DFT results

Crystal; Space group; experiment; Method; Volume per atom [Å³ per atom]
cubic TiFe2Co; F-43m, #216; -; r2SCAN meta-GGA; 12.3
orthorhombic TaVW6; Cmmm, #65; -; r2SCAN meta-GGA; 15.8
monoclinic C14H19N3; P21, #4; -; r2SCAN+rVV10; 8.5
tetragonal silicon(IV) selenide; I-42d, #122; SiSe2 (Ibam): volume 28.25 Å³/atom (diffraction); r2SCAN+rVV10; 25.6
triclinic C11H10MoNO4Pt; P-1, #2; -; r2SCAN+rVV10; 10.6
MgRuB2; Pnma; -; r2SCAN meta-GGA; 10.9
tetragonal YAgSn; P4/nmm, #129; -; r2SCAN meta-GGA; 24.1
rhombohedral ordered RbI0.5Br0.375Cl0.125; R-3m, #166; -; r2SCAN+rVV10; 43.5
orthorhombic Cu2Au8Sn; Cmmm, #65; -; r2SCAN meta-GGA; 17.5
monoclinic Sc5Al; Cm, #8; -; r2SCAN meta-GGA; 23.1
monoclinic C18H14FNO4; P21, #4; -; r2SCAN+rVV10; 9.1
orthorhombic Ti6Pd5Sn; Cmmm, #65; -; r2SCAN meta-GGA; 16.1